{"compound": "rhombohedral CsGeCl3", "space_group": "R3m, No. 160", "method": "hybrid DFT (HSE06)", "computed bandgap [eV]": 3.13}
{"compound": "monoclinic BaSnS2", "space_group": "P2_1/c, No. 14", "experimental value": "band gap 2.4 eV (monoclinic)", "method": "HSE06+D3", "computed bandgap [eV]": 2.37}
{"compound": "Y3Sc2Al3O12 garnet", "experimental value": "band gap 6.0 eV (garnet, 298 K)", "method": "B3LYP", "computed bandgap [eV]": 6.38}
{"compound": "triclinic AgBiP2S6", "space_group": "P-1, No. 2", "system": "structure relaxed with r2SCAN+rVV10", "experimental value": "band gap 1.7 eV (powder, 295 K, diffuse reflectance)", "method": "G0W0 from PBE", "computed bandgap [eV]": 1.95}